Computed values

crystal  space group  system  functional  remark  electron affinity [eV]  experimental value
MgZnCl4  P2/m  sheet, 2 layers  PBE+D3(BJ)  -  3.42  -
zinc-blende InP(110) surface  F-43m, cubic  thickness t = 10.5 Å  PBE+D3(BJ)  -  4.14  electron affinity = 4.4 eV ((110) face, derived from the photoelectric threshold)
ordered SnSTe0.25Se0.75  -  free-standing 2D crystal  DFT (PBEsol)  doubtful  5.11  -
Ga5AlAs6  Cm  (010) surface, 18.3 Å film  DFT (PBE)  -  4.15  -
ordered Hf0.5Zr0.5O2(100) surface  Pmmn, orthorhombic  thickness t = 8.9 Å  DFT (PBE)  -  1.99  -
LaCuOSe  P4/nmm  (100) surface, 4.0 Å film  RPBE  -  2.42  -
zinc-blende CdSe  F-43m  (110) surface, 4.4 Å film  MS2  -  3.73  CdSe (P63mc): electron affinity = 4.95 eV (approximate value)
HPbOCl  C2/m  sheet, 2 layers  PBE0@PBE  -  2.42  -
SnBiSbTe4  R3m, rhombohedral  free-standing 2D crystal, thickness 1 layer  DFT-LDA  doubtful  4.53  -
ilmenite CdTiO3(10-11) surface  R-3, rhombohedral  thickness t = 4.3 Å  r2SCAN meta-GGA  -  3.33  -
2H-SnS2  P-3m1, trigonal  free-standing 2D crystal, thickness 1 layer  HSE06@PBE  -  4.94  SnS2 (P-3m1): electron affinity = 4.16 eV (single crystal, 300 K, slight surface contamination, possible band bending, XPS and IPES)
GeSiO4  Cmmm  (100) surface, 6.1 Å film  DFT (PBEsol)  -  4.85  -